| crystal | symmetry | system | functional | remark | result | experimental value |
|---|---|---|---|---|---|---|
| Al3Ga3As4Sb2 | Cm | - | GGA-PBE | - | hole eff. mass (directional harmonic avg.) 0.106 m₀ | - |
| TlO4Cl | F-43m | - | GGA-PBE | - | unit cell dimension a 7.784 angstrom; density 4.279 g/cc; average nearest-neighbor distance ⟨dNN⟩ 1.768 angstrom; shortest center-to-vertex distance in the O coordination polyhedron 1.468 angstrom; largest O–ligand distance in the first coordination shell 1.468 angstrom | a = 7.7 Å (cubic KClO4 type, form stable above 266 C); TlO4Cl (orthorhombic, Pnma): density 4.89 g/cm³ |
| CdSiPCl | P3m1 | - | r²SCAN+rVV10 | - | calculated bandgap energy 0.00 eV | - |
| cubic indium mononitride | - | - | PET-MAD-S 1.6 (machine-learned potential) | - | G_Hill 52.99 GPa; VRH Young's modulus 141.0 GPa; energy difference ΔE with respect to the wurtzite phase 14.26 meV per atom; Poisson's ratio (Voigt–Reuss–Hill average) 0.330; Vickers hardness predicted by an empirical model 8.002 GPa; polycrystalline longitudinal elastic wave velocity vl 5.521 km s⁻¹ | InN (P63mc): Vickers hardness 11.2 GPa |
| ordered PtSe1.5Te0.5 | P-3m1 | - | r²SCAN+D3(BJ) | - | V/N 21.6 Å³/atom | - |
| cubic cobalt zirconium hexafluoride | - | - | MACE-MPA-0 (machine-learned potential) | - | V/N 17.1 Å³/atom | volume 15.93 Å³/atom (diffraction) |
| Co1 Ni3 Pt8 | Pm-3m | - | SevenNet-0 (machine-learned potential) | - | polycrystalline longitudinal elastic wave velocity vl 3.916 km s⁻¹; transverse wave speed cT in a polycrystalline solid 1.173 km s⁻¹; θD from the mean sound velocity 158.4 K | - |
| Si2CGe | P-4m2 | +1% biaxial strain in the (001) plane | GGA-PBE | - | unit cell dimension a 3.492 angstrom; length of lattice vector c 5.110 angstrom; density 3.753 g/cc; average nearest-neighbor distance ⟨dNN⟩ 2.094 angstrom; shortest center-to-vertex distance in the Si coordination polyhedron 2.012 angstrom; largest Si–ligand distance in the first coordination shell 2.012 angstrom | - |
| B3 Ru2 | P6_3/mmc | (0001) in-plane biaxial strain of +1% | GGA-PBEsol | - | D(E) averaged from about 0.2 eV below to about 0.2 eV above EF 0.204 states/eV per atom; strain energy 3.642 meV per atom; mean in-plane stress σ∥ (positive = tensile) 6.032 GPa | - |
| Au1 Bi1 Se2 | R-3m | - | PET-OMat-S (machine-learned potential) | without LO-TO splitting | highest phonon wavenumber at q = 0 (without LO–TO splitting) 141 cm-1 | - |
| Ge6 Se1 Te5 | Cm | - | GGA-PBEsol | - | compression modulus 45 GPa | - |
| Hg1 S1 Sn1 Te1 | P4/mmm | at a pressure of 4 GPa | r²SCAN | - | V/N 25.1 Å³/atom | - |
| ordered ZnSe0.5Te0.5 | P3m1 | (10-10) in-plane biaxial strain of -1% | LDA | - | calculated bandgap energy 0.25 eV | unstrained ZnSe0.5Te0.5 (alloy, F-43m): band gap 2.3 eV |
| Al2 Ni1 | I4/mmm | - | LDA | - | D(E) averaged from about 0.2 eV below to about 0.2 eV above EF 0.265 states/eV per atom; ⟨vF⟩ 7.991 10⁵ m/s | - |
| La3 N3 O4 Ti2 | I-4m2 | - | GGA-PBE | - | calculated bandgap energy 0.98 eV | - |
| Bi2Br3I3 | - | sheet, +4.8% uniaxial strain in its plane, at right angles to a shortest lattice vector | HSE06@PBE | doubtful | electron affinity χ 3.97 eV | - |